First-principles data

When monoclinic Cd2CaSb2 (#12) is calculated with AM05, the volume is 27.7 Å³ per atom. In the lab, Cd2CaSb2 (P-3m1) shows a volume of 28.44 Å³/atom (diffraction). We ran DFT-PBEsol on B2 AlPd(110) (#221) (d_slab = 10.9 Å) (remark: doubtful: it includes the strain energy of another functional's geometry) and found that its surface energy is 1.54 J/m².